Simulation summary

Compound	Space group	Case	Theory	Result	experiment
CsIO3	R3m	-	HSE06 hybrid DFT	calculated direct gap Eg^dir 4.30 eV	band gap = 4.2 eV (powder)
K2CuCdF6	P4/mmm	-	r2SCAN meta-GGA	maximum on-site magnetic moment 0.79 Bohr magnetons; magnetization 0.00 T	-
MgBeSiO4	I-4	-	r2SCAN meta-GGA	electronic contribution to the dielectric constant from r2SCAN 2.67	-
WVC	P3m1	-	r2SCAN meta-GGA	calculated energy gap 0.00 eV	-
MnTl2F6	F-43m	temperature: 300	PET-OMat, anharmonic (SCPH), static frequency at 300 K (on a structure that the potential relaxed and DFT didn't)	static frequency of the lowest Γ-point optical phonon at 300 K from SCPH with a machine-learned potential 51 cm^-1	-
Na2AgAs	Cmcm	-	r2SCAN+rVV10	ΔHf -0.45 eV atom⁻¹	-
Ti5SiSb2	I4/mcm	-	GGA-PBE	ΔHf -0.64 eV atom⁻¹	-
CoVB8	P2/m	-	r2SCAN meta-GGA	net magnetic moment μ 0.04 μ_B/atom	-
AlY3I3	P-31m	-	r2SCAN meta-GGA	mean atomic volume 35.8 A^3/atom	-
InCs4SbCl12	P4/mmm	-	r2SCAN+rVV10	density 3.65 g/cm^3; energy relative to competing phases -22 meV per atom; cohesive energy per atom 3.14 eV atom⁻¹	-
Ta2LuRb2CsO8	P-3m1	-	r2SCAN meta-GGA	calculated direct gap Eg^dir 5.13 eV	-
SnPdSr	Pnma	-	r2SCAN meta-GGA	ΔHf -0.79 eV atom⁻¹	-